Computed values

[PBE+D3(BJ)] ReWS₃Se [P3m1, No. 156]: lattice constant a = 3.212 Å, lattice constant c = 12.05 Å, density = 8.411 g/cm³, mean distance to the nearest neighbour = 2.421 Å
[r2SCAN meta-GGA] cobalt monoxide (CoO) [R3m, No. 160], -3% (0001) biaxial strain: magnetic moment = 0.00 μB per atom
[DFT (PBEsol)] Ga₃As₂Sb [Imm2, No. 44]: formation energy = -0.23 eV per atom
[DFT-LDA] ZrHfPb₂O₆ [P4/mmm, No. 123] (remark: doubtful): hole mass (harmonic mean over directions) = 1.608 m_e
[DFT (PBE)] ordered Zr₀.₂₅Ti₀.₇₅O₂ [Cm, No. 8], at a pressure of 10 GPa: lattice constant a = 12.31 Å, lattice constant b = 3.759 Å, lattice constant c = 6.601 Å, density = 4.109 g/cm³, mean distance to the nearest neighbour = 1.860 Å, shortest distance from O to its first shell of neighbours = 1.757 Å
[DFT (PBE)] WMo [Cmmm], +2% biaxial strain in the (100) plane, other dimensions held (remark: without LO-TO splitting): highest zone-center phonon = 214 cm⁻¹
[DFT (PBEsol)] NbHfN₂ [Cm, No. 8], +2% (001) biaxial strain: volume = 11.2 Å³ per atom
[vdW-DF-cx] CrAlC [R-3m]: density of states within about 0.2 eV of the Fermi level = 0.807 states/eV per atom
[r2SCAN meta-GGA] Hg₆S₅Se [P3m1, No. 156], keeping the Cd₆S₅Se lattice: computed band gap = 0.00 eV
[DFT (PBEsol)] ordered Ga₀.₅Al₀.₅P [R3m, No. 160]: density = 3.247 g/cm³, mean distance to the nearest neighbour = 2.360 Å, lattice constant a = 3.857 Å, lattice constant c = 37.78 Å, mean distance from the P site to its 4 nearest neighbours = 2.362 Å
[DFT-LDA] NaCl-type silver monofluoride: density = 7.665 g/cm³, mean distance to the nearest neighbour = 2.395 Å, lattice constant a = 4.790 Å, mean distance from the F site to its 6 nearest neighbours = 2.395 Å; vs experimental value: density 7.076 g/cm³ (293 K), a = 4.92 Å (rocksalt, 298 K)
[PBE+D3] cuprite dicopper oxide: volume = 12.9 Å³ per atom; vs experimental value: volume 12.96 Å³/atom (diffraction)
[AM05] LaLuO3 [P3m1], +1.6% uniaxial strain along [0001]: computed band gap = 4.22 eV; vs experimental value: unstrained LaLuO3 (perovskite, Pnma): optical gap 5.6 eV
[MACE-MPA-0 (machine-learned potential)] AlRhTi₂ [P4/mmm, No. 123] (remark: doubtful: it relaxed to a cell whose proportions differ from the given one's by over 8%): bulk modulus = 148 GPa
[DFT (PBEsol)] BiTi₂ScO₆ [R3, No. 146], keeping the ScAl₂BiO₆ lattice: magnetic moment = 0.15 μB per atom
[PET-OMAD-S (machine-learned potential)] ordered Sc₀.₂₅Al₀.₇₅N [Pm3̄m, No. 221]: longitudinal speed of sound in a polycrystal = 11.14 km/s, transverse speed of sound in a polycrystal = 6.914 km/s, elastic Debye temperature = 1084 K
[DFT (PBEsol)] Ga₂InYO₆ [R3, No. 146], (101̄0) in-plane biaxial strain of +3%, no out-of-plane cell relaxation: computed band gap = 1.70 eV
[DFT (PBEsol)] gallium(III) arsenide (GaAs) [P6₃/mmc, No. 194], at a pressure of 8 GPa: change in volume = -8.064 %
[DFT (PBEsol)] cadmium(II) oxide (CdO) [R3̄m, No. 166], keeping the MnO lattice: highest zone-centre vibration of the computed cell = 579.6 cm⁻¹
[r2SCAN meta-GGA] AuRbSe [Cmcm, No. 63], +1.5% (001) biaxial strain: energy relative to the unstrained cell = 1.302 meV/atom, mean in-plane stress, positive in tension = 0.425 GPa
[PBE0@PBE] ordered In₀.₅Ga₀.₅Se, 2D sheet, in-plane strain: +1.5%, biaxial (remark: doubtful): electron affinity = 4.09 eV
[DFT (PBE)] Mn3Fe3GaBi [P-6m2], -3% uniaxial strain along [0001]: computed band gap = 0.00 eV
[r2SCAN meta-GGA] rutile-type ferrous fluoride: largest spin moment on one atom = 3.683 μB; vs experimental value: ordered moment 4 μB (for Fe, 23 K)
[DFT-LDA] ScSn2 [Fd-3m]: volume = 24.2 Å³ per atom
[DFT-LDA] ordered NiSi₀.₂₅Ge₀.₇₅ [P2₁/m, No. 11]: lattice constant a = 5.246 Å, lattice constant b = 3.371 Å, lattice constant c = 11.30 Å, density = 7.992 g/cm³, mean distance to the nearest neighbour = 2.289 Å, β of the conventional cell = 90.14 °
[Stillinger-Weber (force field)] ordered Hg₀.₅Zn₀.₅S [P6₃mc, No. 186]: elastic constant C44 = 23.24 GPa, Poisson's ratio (Hill average) = 0.353, longitudinal speed of sound in a polycrystal = 4.501 km/s, transverse speed of sound in a polycrystal = 2.144 km/s, elastic Debye temperature = 255.0 K
[DFT (PBE)] Nb₅Ti₂ [C2/m, No. 12], -2% (001) biaxial strain: volume = 17.6 Å³ per atom
[SevenNet-l3i5 (machine-learned potential)] PdPt₃Si₄ [Pm, No. 6], +1.2% (100) biaxial strain: volume = 15.5 Å³ per atom
[PBE+D3] zinc-blende GaSb [F-43m], +0.8% uniaxial strain along [001]: energy relative to the unstrained cell = 0.283 meV/atom, uniaxial stress, positive in tension = 0.426 GPa
[DFT-LDA] AsPSeTe₂ [R3m, No. 160]: electron effective mass = 0.08 electron masses
[MACE-MPA-0 (machine-learned potential)] Sn₂CoMnO₆ [R3, No. 146], -2.4% (0001) biaxial strain: energy relative to the unstrained cell = 12.57 meV/atom, mean in-plane stress, positive in tension = -6.886 GPa
[GFN1-xTB (tight binding)] zinc-blende Si₀.₅Ge₀.₅: volume = 23.1 Å³ per atom